Computed values

1. orthorhombic SiGeO4 (Cmmm): PBE theoretical bandgap 2.7 eV
2. trigonal In2Ag2AuNi (P3m1): PBEsol density of states within about 0.2 eV of the Fermi energy 0.298 states/eV per atom
3. rhombohedral AlGaAsSb (R3m): PBEsol wavenumber of the lowest-lying optical phonon at the Brillouin zone centre (negative if imaginary) 52.68 cm-1
4. trigonal GaCuO2 (P3m1), -0.5% biaxial strain in the (0001) plane: PBE+D3(BJ) cell parameter a 3.196 Å, lattice constant c 15.96 Å, theoretical density 5.831 g/cm^3, average distance from each atom to its closest neighbor 1.918 Å, distance from copper to the closest atom in its first coordination shell 1.848 Å, maximum first-shell Cu–neighbour separation r_max 2.086 Å [experimental value: unstrained GaCuO2 (R-3m): density 6.034 g/cm³ (X-ray)]
5. monoclinic AlGa3O6 (Cm), -0.75% biaxial strain in the (010) plane: GFN1-xTB (tight binding) V/N 11 A^3/atom
6. 1T-PtSe2 (P-3m1): LDA V/N 19 A^3/atom [experimental value: volume 20.18 Å³/atom (diffraction)]
7. SnZrTe4, two-dimensional (2D) nanosheet: PBE density of states within about 0.2 eV of the Fermi energy 0.343 states/eV per atom, average in-plane Young's modulus Y2D 29.89 N/m
8. tetragonal W2Ti2CN (I-4m2): PET-OMat-S (machine-learned potential) wavenumber of the lowest-lying optical phonon at the Brillouin zone centre (negative if imaginary) 79.43 cm-1
9. rhombohedral LuSc2LaO6 (R3): r2SCAN+D3(BJ)-ATM G_VRH 76.52 GPa, E_Hill 197.2 GPa, single-crystal elastic constant C11 303.8 GPa, single-crystal elastic constant C12 141.4 GPa, single-crystal elastic constant C13 93.90 GPa
10. monoclinic Ta2S5 (P2/m), at 3 GPa: PBEsol density of states within about 0.2 eV of the Fermi energy 0.538 states/eV per atom
11. Bi4S3Te3, two-dimensional (2D) nanosheet, +1% uniaxial strain in its plane, at right angles to a shortest lattice vector: PBE theoretical min. direct gap 1.232 eV
12. orthorhombic ZrAg2BaTe4 (Cmm2), -0.5% uniaxial strain along [010]: B3LYP theoretical min. direct gap 2.675 eV
13. CoVSe4 (Cmmm), on the lattice of CoVS4: TPSS density of states within about 0.2 eV of the Fermi energy 0.524 states/eV per atom
14. cubic Cs2IBr (Fm-3m), -0.8% biaxial strain in the (001) plane: PBEsol ε(0) 8
15. Hf (Fm-3m): MACE-MPA-0 (machine-learned potential) V/N 22 A^3/atom [experimental value: Hf (P63/mmc): volume 22.35 Å³/atom (diffraction)]
16. rhombohedral Al3ScO6 (R3), +1.2% uniaxial strain along [0001]: rigid-ion Morse (force field) V/N 9 A^3/atom
17. C3Si (P3m1): PBE V/N 8 A^3/atom
18. orthorhombic Al2GaAs3 (Imm2), at 6 GPa: PBEsol (remark: without LO-TO splitting) maximum zone-center phonon frequency (no LO-TO splitting) 389 cm-1
19. full-Heusler SnMnNi2: WC density of states within about 0.2 eV of the Fermi energy 0.622 states/eV per atom, mean carrier speed at the Fermi energy 4.545 10⁵ m/s, degree of spin polarisation around EF -25.71 %, maximum site-projected spin moment 3.639 μB
20. monoclinic SiC (Cm): PBEsol V/N 10 A^3/atom [experimental value: SiC (R3m): volume 10.36 Å³/atom (diffraction)]
21. CaI2, sheet, on the lattice of PbI2: PBEsol average distance from each atom to its closest neighbor 3.131 Å, thickness t measured between outermost atomic centres 3.426 Å, mean Ca-site bond distance (CN = 6) 3.131 Å
22. rock-salt ZrN (Fm-3m): PW91 density of states within about 0.2 eV of the Fermi energy 0.339 states/eV per atom, mean carrier speed at the Fermi energy 10.10 10⁵ m/s, G_VRH 153.0 GPa, E_Hill 381.6 GPa, single-crystal elastic constant C11 534.6 GPa, single-crystal elastic constant C12 110.4 GPa [experimental value: shear modulus 159 GPa (NaCl type), Young's modulus 510 GPa (fcc), C11 471 GPa (295 K, neutron scattering), C12 88 GPa (295 K, neutron scattering)]
23. tetragonal NbTiSr2S6 (P4/mmm): PBE theoretical density 3.775 g/cm^3, average distance from each atom to its closest neighbor 2.582 Å, cell parameter a 4.817 Å, lattice constant c 9.638 Å, mean S-site bond distance (CN = 2) 2.409 Å
24. cubic NaK2AsCl6 (Fm-3m), at 2 GPa: PBE harmonic mean of the directional hole effective masses 2.157 m_0